Simulation summary

* La3Ni4Zn4 (Immm, No. 71): PBE bulk modulus 75 GPa
* TiNBr (Pca21, No. 29): HSE06+D3 volume per atom 22.1 Å^3/atom [expt.: TiNBr (Pmmn): volume = 18.26 Å³/atom (diffraction)]
* CaHfN2 (P63/mmc, No. 194): DD-r2SCANH with spin-orbit coupling energy by which the lowest direct gap exceeds the band gap with the DD-r2SCANH functional 0.53 eV
* KAg2SiTe4 (I-42m, No. 121): r2SCAN enthalpy of formation -0.34 eV per atom
* Sr4Ni2O3(PO4)2 (R-3m, No. 166): r2SCAN enthalpy of formation -2.65 eV per atom
* KCuF4 (Cmcm, No. 63): HSE06 magnetization 0.00 T
* MnCoP (P4/nmm, No. 129): r2SCAN+rVV10 volumetric mass density 7.04 g/cm^3, cohesive energy of the solid 4.37 eV per atom, DOS(EF) 0.375 per eV per atom
* sphalerite ZnTe: HSEsol theoretical minimum direct band gap 2.22 eV, volumetric mass density 5.72 g/cm^3, E_compound − E_competing phases -383 meV/atom [expt.: band gap = 2.26 eV (bulk), density = 5.51 g/cm³ (300 K)]